DFT results

Within r²SCAN, NaMnHO (Cc) is found to have a magnetic moment per atom of 0.00 μB per atom. NaGaSiS4 (I-4) was studied in HSEsol, where its average volume per atom equals 23.7 Å³/atom. BeZr6Cl12 (R-3) was studied in r²SCAN+rVV10, where its magnetic moment per atom equals 0.00 μB per atom. Within the Bethe-Salpeter equation (on r²SCAN's bands), KAl(SO4)2 (P-3) is found to have an Eb^BSE (lowest singlet exciton) of 1.367 eV and an E(S1) − E(T1) of 373.5 meV. CoPdBr5 (C2/c) was studied in r²SCAN+rVV10, where its average volume per atom equals 25.2 Å³/atom. Within r²SCAN+rVV10, Mo3Se4Cl4 (P3m1) is found to have a magnetic moment per atom of 0.00 μB per atom. As2SeS2 (Cc) was studied in r²SCAN+rVV10, where its E_form equals -0.13 eV per atom. VSi2O6 (P-1) was studied in r²SCAN+rVV10, where its bulk modulus B0 equals 48 GPa. Within r²SCAN, Na3Mg2MnSe6 (C2/m) is found to have an average volume per atom of 21.9 Å³/atom. Within r²SCAN+rVV10, MnS2 (Pnnm) is found to have a maximum local magnetic moment of 4.21 μB, a μ0M of 0.00 T, a modulus of the electron spin polarization P(EF) of 0.0 % and a min(E_non-FM) − EFM of -139.8 meV per magnetic atom. Experiment gives MnS2 (pyrite, Pa-3) an ordered moment of 5 μB (for Mn). LaGdCl6 (P-1) was studied in r²SCAN, where its density equals 4.09 g/cm³, its formation energy ΔEcp relative to the most competing phases equals 4 meV per atom and its cohesion energy equals 4.66 eV per atom. LaV2Si2C (P4/mmm) was studied in r²SCAN, where its magnetic moment per atom equals 0.28 μB per atom. Within HSE, CuFeS2 (Cm) is found to have a theoretical energy gap of 1.09 eV. When CuFeS2 (chalcopyrite, I-42d) is measured, the band gap is 0.53 eV. Within BEEF-vdW, YRhTe (F-43m) (compare: unasked) is found to have a DFT formation energy E_form (BEEF-vdW) of -1.082 eV per atom and a standard deviation σ_BEEF of the formation energy E_f of 0.164 eV per atom. B2 TiFe was studied in r²SCAN, where its shear modulus μ equals 117 GPa and its modulus of elasticity equals 295 GPa. AgTaXe2I6 (Fm-3m) was studied in HSE, where its theoretical minimum direct energy gap equals 1.86 eV, its density equals 5.28 g/cm³ and its formation energy ΔEcp relative to the most competing phases equals 157 meV per atom. TiGeTeSe2 (Pnma) was studied in HSE, where its theoretical energy gap equals 0.35 eV. Sr2CuO3 (Pmmm) was studied in r²SCAN linear response, where its magnon band width W_mag (linear-response method) equals 419 meV, its Curie-Weiss temperature from linear response equals -298 K, its magnon velocity from linear response equals 216.3 km/s and its linear-response MFA antiferromagnetic transition temperature T_N equals 428 K. Within r²SCAN, contact part, KFe(CN)3 (R-3m) (element: Fe) is found to have a Fe contact hyperfine field Bc of 0.00 T. Within the RPA on formation and cohesion (on PBEsol's orbitals), Ba2ZnAs2 (Ibam) (remark: from grey As) is found to have a compound formation energy from RPA total energies of -1.12 eV per atom. Within r²SCAN, Tl2O3 (Pnma) is found to have an average volume per atom of 15.2 Å³/atom. Experimentally, Tl2O3 (Ia-3) has a volume of 14.65 Å³/atom (diffraction). Within rev-vdW-DF2, Si2Te (Cmcm) is found to have a density of 3.94 g/cm³ and a DOS at EF of 0.16 per eV per atom. CsHg (P-1) was studied in GGA-PBE, where its density equals 5.26 g/cm³, its formation energy ΔEcp relative to the most competing phases equals -36 meV per atom, its cohesion energy equals 0.69 eV per atom and its DOS at EF equals 0.65 per eV per atom. When it is measured, the density is 5.91 g/cm³ (KHg type, triclinic). Zr2AlGe2 (Pmmn) was studied in r²SCAN, where its magnetic moment per atom equals 0.00 μB per atom.